First-principles data

Crystal & Symmetry & System & experimental value & Theory & Volume per atom [Å³ per atom] \\
\hline
rhombohedral LiScSn₂O₆ & No. 146 & uniaxially strained by -1.2% along [0001] & - & N12 & 11.3 \\
La4SnSe3 & I4/mmm & +1.6% uniaxial strain along [100] & - & SG4 & 29.3 \\
trigonal Ga₂AlN₂As & No. 156 & under 6 GPa & - & SG4 & 13.6 \\
orthorhombic black elemental phosphorus & - & - & volume = 19.03 Å³/atom (293 K, diffraction) & r2SCAN+D3(BJ) & 19.4 \\
SrZnO2 & Pnma & - & volume = 13.90 Å³/atom (diffraction) & r2SCAN+D3(BJ) & 13.6 \\
tetragonal TiV₂Cr & No. 123 & - & - & HSE & 13.5 \\
zircon-type bismuth vanadium tetraoxide & - & - & volume = 14.63 Å³/atom (diffraction) & GGA-PBEsol & 14.2 \\
tetragonal Rb₄SSe & No. 123 & under biaxial strain of -0.5% in the (001) plane & - & PET-MAD-S 1.6+D3(BJ) (machine-learned potential) & 39.7 \\
Sr2Au3Ge & R-3m & +0.75% biaxial strain in the (0001) plane & - & HISS & 23.0 \\
In3AlP3N & Pmm2 & - & - & HSE & 21.0 \\
monoclinic K₂Cd₂OSe₂ & No. 12 & - & - & HSE & 25.9 \\
InGa3PSb3 & P3m1 & - & - & r2SCAN+SOC & 28.2 \\
orthorhombic BeZn₄SeTe₄ & No. 44 & under biaxial strain of -0.75% in the (001) plane & - & GGA-PBEsol & 25.3 \\
rhombohedral In₃BP₃As & No. 160 & - & - & r²SCAN & 22.9 \\
Ca4SSe3 & P4/mmm & - & - & DFT-LDA & 23.7 \\
monoclinic HfTiRuPtSb₂ & No. 9 & - & - & SevenNet-l3i5 (machine-learned potential) & 20.6 \\
B2 MgLa & Pm-3m & - & volume = 31.17 Å³/atom (diffraction) & GGA-PBEsol & 29.8 \\
orthorhombic Si₃C & No. 31 & - & - & PET-OMat-S (machine-learned potential) & 14.9 \\
rhombohedral Cd₃Hg₂STe₄ & No. 160 & - & - & HSE & 33.3 \\
orthorhombic PtGeSi & No. 44 & - & - & vdW-DF-cx & 16.2 \\
trigonal RbScMnCl₆ & No. 149 & - & - & revPBE0 & 32.2 \\
orthorhombic KZrF₅ & No. 71 & - & KZrF5 (P-1): volume = 13.64 Å³/atom (293 K, diffraction) & r2SCAN+D3(BJ)-ATM & 20.0 \\
CsLiPdO2 & C2/m & - & - & HSE & 18.5 \\
trigonal Si₂GeSn & No. 156 & - & - & PET-OMat-S (machine-learned potential) & 24.7 \\
Ti5S4 & I4/m & - & - & HSE & 16.1 \\
MoPt3 & Pmmm & - & - & r²SCAN & 15.2 \\
orthorhombic BaMgAl₂Ga & No. 22 & - & - & OFR2 & 24.1 \\
tetragonal Ru₂AlGa & No. 123 & - & - & GGA-PBEsol & 13.3 \\
tetragonal VTiSi & No. 139 & - & - & HSE & 14.1 \\
ZrZn & P4/mmm & - & ZrZn (Pm-3m): volume = 18.56 Å³/atom (diffraction) & r²SCAN & 18.4 \\
rhombohedral InGa₃P₃Sb & No. 160 & under biaxial strain of -0.5% in the (0001) plane & - & GGA-PBEsol & 23.3 \\
tetragonal LiO (dilithium peroxide) & No. 136 & under biaxial strain of -2% in the (001) plane & unstrained LiO (P63/mmc): volume = 8.37 Å³/atom (diffraction) & r²SCAN & 9.3 \\